Computed values

| compound | space group | case | method | remark | calculated electronic band gap [eV] | experimental value |
|---|---|---|---|---|---|---|
| (010)-oriented monoclinic In₄AlSb₅ surface | #8 | 6.9 Å thin film | GGA-PBEsol | doubtful: the gap is so narrow that the bands may be crossed or inverted | 0.11 | - |
| SrNi₂As₂ | - | (101) surface slab, thickness t ≈ 8 Å (ordered-cell indices) | DFT-LDA | - | 0.00 | - |
| TiTaMoSi6 | P2 | - | GGA-PBE | - | 0.00 | - |
| rhombohedral GeBiInTe₄ | #160 | freestanding sheet, 2L | rVV10 | - | 0.23 | - |
| (110)-oriented tetragonal Si₂SnGe surface | #123 | 8.2 Å thin film | GGA-PBEsol | - | 0.00 | - |
| triclinic Cd₈Zn₄SeS₇Te₄ | #1 | - | r²SCAN | - | 1.20 | - |
| trigonal MoSSe | #164 | freestanding sheet, 2L | GGA-PBEsol | - | 1.15 | MoSSe (P3m1): optical gap 1.78 eV (film, 1 layer, 0 K, photoluminescence of the neutral exciton) |
| monoclinic MgZnSi₂N₄ | #10 | - | rev-vdW-DF2 | - | 2.23 | - |
| orthorhombic HfTi₂SnO₈ | #44 | - | GGA-PBEsol | - | 1.85 | - |
| (112̄0)-oriented rhombohedral CdHgTe₂ surface | #160 | 7.1 Å thin film | GGA-PBE | - | 1.04 | - |
| trigonal GaAlNAs | #156 | - | AM05 | - | 0.00 | - |
| TaVO5 | Pmn21 | (100) surface, 3.8 Å film | HSEsol | - | 3.71 | - |
| orthorhombic NaNb₂O₅ | #65 | - | r²SCAN | - | 0.00 | - |
| trigonal Hg₃Zn₃Te₂SSe₃ | #157 | - | HSE | - | 0.62 | - |
| (001)-oriented rock-salt MgS surface | - | 7.8 Å thin film | HSE06@PBE | - | 3.87 | - |
| trigonal InGaSSe | #164 | freestanding sheet, 3L | HSEsol | - | 1.74 | - |
| rhombohedral LuAlO₃ | #161 | - | vdW-DF-C09 | - | 5.11 | - |
| WSiC2 | P3m1 | (11-20) surface, 4.7 Å film | GGA-PBEsol | - | 0.00 | - |
| SnSiGe2 | Imm2 | - | GGA-PBE | - | 0.00 | - |
| rock-salt KCl | Fm-3m | (110) surface, 11.0 Å film | DFT-LDA | - | 4.65 | bulk KCl (Fm-3m): band gap 8.5 eV |
| (0001)-oriented ilmenite-type ZnTiO₃ surface | #148 | 9.2 Å thin film | r²SCAN | - | 3.55 | bulk ZnTiO3 (R-3): band gap 3.1 eV |
| (111)-oriented face-centered cubic Au surface | - | 11.8 Å thin film | PBEsol+D3 | - | 0.00 | bulk Au (Fm-3m): band gap 0 eV (a metal, no gap) |
| (110)-oriented tetragonal Mg₂CdZnO₄ surface | #99 | 8.9 Å thin film | GGA-PBE | - | 1.08 | - |
| (010)-oriented orthorhombic TaW surface | #65 | 4.6 Å thin film | WC | - | 0.00 | - |